First-principles data

Within vdW-DF3-opt2, CrVO4-type InVO4 is found to have an E_f of -2.20 eV/atom.
Within HSEsol, sulvanite Cu3NbS4 (space group #215) is found to have an E_f of -0.74 eV/atom.
Measurements on Cr7C3 (Pnma) find a formation enthalpy of -149.2 kJ/mol (298 K, adiabatic oxygen combustion calorimetry). Within optB86b-vdW, Cr7C3 (space group Pnma) is found to have an E_f of -0.16 eV/atom.
Measurements on K2CrO4 (Pnma) find a formation enthalpy of -1404 kJ/mol (orthorhombic, 298.15 K). Within revTPSS, beta-K2CrO4 is found to have an E_f of -1.98 eV/atom.
Experiment gives CuSO4·5H2O (P-1) a formation enthalpy of -2280 kJ/mol for CuSO4(H2O)5 (triclinic). blue vitriol (CuSO4·5H2O) was studied in rev-vdW-DF2, where its E_f equals -1.07 eV/atom.
Within BEEF-vdW, CaZnOS (space group P63mc) is found to have an E_f of -1.93 eV/atom.
In the lab, Be2SiO4 (R-3) shows a formation enthalpy of -2159 kJ/mol (298 K). Within PBE+D3, Be2SiO4 (space group R-3) is found to have an E_f of -2.79 eV/atom.
Experiment gives NaIO4 (I41/a) a formation enthalpy of -429.3 kJ/mol (298.15 K). scheelite-type NaIO4 (space group #88) was studied in HSEsol, where its E_f equals -0.61 eV/atom.